Calculated properties

When beta-caesium chloride is calculated with GW (G0W0@LDA), the calculated min. direct gap is 7.724 eV. In the lab, CsCl (Pm-3m) shows a band gap of 8.3 eV.
We ran GGA-PBEsol on BaSnS2 (barium tin sulfide) (space group P21/c) (biaxially strained by +3% in the (010) plane) and found that its calculated min. direct gap is 1.763 eV. When unstrained BaSnS2 (monoclinic, P21/c) is measured, the band gap is 2.4 eV.
We ran HSE06@PBE on stannous sulfide (space group Pnma) (uniaxial [001] strain of -1%) and found that its calculated min. direct gap is 1.238 eV. Experiment gives unstrained SnS (orthorhombic, Pnma) a smallest direct gap of 1.3 eV (bulk).
When CdZnPt2F12 (space group P-1) (-1.5% biaxial strain in the (001) plane) is calculated with HSE06@PBE, the calculated min. direct gap is 4.091 eV.
We ran WC on Bi3AlO6 (bismuth aluminum oxide) (space group R3) and found that its calculated min. direct gap is 2.464 eV.
When KLaHf2O6 (potassium lanthanum hafnium oxide) (space group Pmm2) is calculated with HSE06@PBE, the calculated min. direct gap is 5.774 eV.
When ordered ZnS0.5Se0.5 (space group P-4m2) is calculated with GW (G0W0@PBEsol), the calculated min. direct gap is 2.367 eV.
We ran HSE on cubic ZrO2 (space group Fm-3m) and found that its calculated min. direct gap is 5.498 eV. Experimentally, ZrO2 (monoclinic, P21/c) has a smallest direct gap of 5.3 eV (electron energy loss spectroscopy).
When KAuSeO6 (space group P312) is calculated with GW (G0W0@PBE), the calculated min. direct gap is 2.880 eV.
We ran r²SCAN on Zn5SSe2Te2 (space group Imm2) (uniaxial [100] strain of -2.4%) and found that its calculated min. direct gap is 1.418 eV.
When ordered SnS0.5Se0.5 (space group Pmn21) (biaxially strained by +2% in the (010) plane) is calculated with HSEsol, the calculated min. direct gap is 1.402 eV.
When germanium disulphide (space group P42/nmc) is calculated with GW (G0W0@PBE), the calculated min. direct gap is 2.373 eV.